(110) orthorhombic AuCuS surface (Cmcm, orthorhombic) by r2SCAN (remark: perhaps lowered by a distortion) -> γ_surf 0.2 J/m2
tetragonal Zn4Ni15Fe (P4/mmm, tetragonal) by r2SCAN -> highest magnetic moment on any atom 3.14 Bohr magnetons, net magnetization 0.57 T, magnitude of the spin polarization at the Fermi level 48 %, energy by which FM order is favored over the best competing order 7 meV per magnetic atom
tetragonal Ta2LaNaO7 (I-4m2, tetragonal) by r2SCAN -> average volume per atom 15 Å3/atom
trigonal MgAs2O6 (P-31m, trigonal) by r2SCAN -> density 5.00 g/cm3, E_compound − E_competing phases -49 meV/atom, E_coh per atom 4.49 eV atom⁻¹
orthorhombic AlZnON (Pmc2_1, orthorhombic) by an optimally tuned hybrid (PBE-based, with a spin-orbit correction) -> calculated difference between the minimum direct gap and the fundamental gap with the optimally tuned hybrid functional 0.43 eV
orthorhombic Sn5Ir3Er2 (Cmc2_1, orthorhombic) by linear response in r2SCAN -> electron-phonon coupling constant 0.40
Ag2CdSiSe3S (Cm) by HSE06 -> calculated E_g^dir 1.65 eV
wolframite-type MoZnO4 by r2SCANh -> magnetization M 0.0 μB per atom
orthorhombic Nb2BaO6 (C222_1, orthorhombic) by r2SCAN -> average volume per atom 14 Å3/atom [observed: volume 13.76 Å³/atom (diffraction)]
(101) tetragonal SnZnCuAgTe4 surface (I-4, tetragonal) by r2SCAN+rVV10 -> γ_surf 0.5 J/m2
Ba3ZrRu2O9 (P63/mmc) by r2SCAN (remark: the magnetic order is undecided) -> highest magnetic moment on any atom 0.52 Bohr magnetons, net magnetization 0.11 T, magnitude of the spin polarization at the Fermi level 93 %, energy by which FM order is favored over the best competing order -7 meV per magnetic atom
orthorhombic Sc4YS6 (Cmcm, orthorhombic) by r2SCAN -> formation enthalpy -2.2 eV atom⁻¹
cubic GaPt12Mn3 (Im-3m, cubic) by r2SCAN -> average volume per atom 15 Å3/atom
tetragonal Zn2CdCaS4 (I-42m, tetragonal) by r2SCAN -> highest principal lattice thermal conductivity (LTC) at room temperature from an r2SCAN phonon BTE calculation 4.97 W/m-K
orthorhombic InPtSr (Pnma, orthorhombic) by r2SCAN -> shear modulus G 28 GPa, Young's modulus 74 GPa
hexagonal BeNaAs (P6_3/mmc, hexagonal), temperature: 900, bands: hse06, carriers: holes, doping: 19 by AMSET without the carriers' screening of phonons (r2SCAN's bands fitted to HSE06's, without spin-orbit coupling) -> p-type carrier mobility at 900 K computed with AMSET 13 cm²/Vs, AMSET-calculated p-type mobility at 900 K along the axis with the second-highest mobility 19 cm²/Vs, POP share of the total hole scattering rate at 900 K (pure crystal) 92 %, 1/τ_POP (holes, pure crystal, 900 K) 232.1 per ps, AMSET carrier mobility at a p-type doping level of 10¹⁹ cm⁻³ and T = 900 K 12 cm²/Vs, hole conductivity σ_p from AMSET (10¹⁹ holes/cm³, 900 K) 19 S/cm